Simulation summary

PdAgB2F8 (P-3m1) by r2SCAN meta-GGA → a-axis lattice constant 5.145 angstrom, lattice constant c 7.407 angstrom, D_calc 3.793 g/cc, mean NN distance 1.582 angstrom
Bi2Ba2O5 (P21/c), external pressure of 1.5 GPa by r2SCAN meta-GGA → a-axis lattice constant 7.324 angstrom, b 7.541 angstrom, lattice constant c 6.052 angstrom, D_calc 7.806 g/cc, mean NN distance 2.205 angstrom, smallest first-neighbour distance of oxygen 2.068 angstrom; vs experiment: Bi2Ba2O5 (P21/c): a = 7.341, b = 7.579, c = 6.072 Å (synchrotron X-ray and neutron powder diffraction, on the paper's own axes)
Al4LaCa (F-43m) by r2SCAN meta-GGA → a-axis lattice constant 8.061 angstrom, D_calc 3.638 g/cc, mean NN distance 3.010 angstrom
LaCa3Se4 (Cmmm) by r2SCAN meta-GGA → a-axis lattice constant 8.483 angstrom, b 11.97 angstrom, lattice constant c 4.215 angstrom, D_calc 4.461 g/cc, mean NN distance 2.972 angstrom, smallest first-neighbour distance of lanthanum 3.024 angstrom
MnP-type palladium monogermanide by r2SCAN meta-GGA → a-axis lattice constant 5.753 angstrom, b 3.583 angstrom, lattice constant c 6.265 angstrom, D_calc 9.209 g/cc, mean NN distance 2.492 angstrom, smallest first-neighbour distance of palladium 2.492 angstrom; vs experiment: a = 5.782, b = 3.481, c = 6.259 Å (diffraction, on the paper's own axes)
FeMg2O4 (Cmmm), ferromagnetic alignment by DFT (PBEsol) → a-axis lattice constant 5.946 angstrom, b 8.255 angstrom, lattice constant c 2.882 angstrom, D_calc 3.955 g/cc, mean NN distance 1.945 angstrom
SnPb4S3Se2 (I4/mmm), uniaxial strain ε = -1% along [110] by HSE06 hybrid DFT → a-axis lattice constant 4.240 angstrom, lattice constant c 30.14 angstrom, D_calc 7.365 g/cc, mean NN distance 2.958 angstrom, smallest first-neighbour distance of tin 2.975 angstrom, maximum distance from Sn to its first-shell neighbors 3.015 angstrom
AlGa3TeSe3 (P3m1), external pressure of 3 GPa by HSE06+D3 → a-axis lattice constant 3.771 angstrom, lattice constant c 31.36 angstrom, D_calc 5.164 g/cc, mean NN distance 2.458 angstrom, smallest first-neighbour distance of aluminum 2.438 angstrom, maximum distance from Al to its first-shell neighbors 2.577 angstrom